According to r2SCAN, rocksalt ClLi has a volume per atom of 16.5 A^3/atom. In the lab, it shows a volume of 17.00 Å³/atom (diffraction). According to PBEsol, a two-dimensional crystal of BiGeSbTe₄ (+2% in-plane uniaxial strain perpendicular to the shortest lattice vector, other dimensions fixed) (remark: doubtful) has an electron affinity χ of 5.13 eV. According to WC, AlSb [F-43m] (-1% uniaxial strain along [111]) has a computed bandgap energy of 1.03 eV. As measured, unstrained AlSb (zincblende, F-43m) has a band gap of 1.63 eV. According to PBE, orthorhombic Ba₂Cu₃LaO₇ (uniaxial strain ε = -3% along [001]) (remark: doubtful) has an electronic DOS in a window of about ±0.4 eV centered on the Fermi energy of 0.391 states/eV per atom.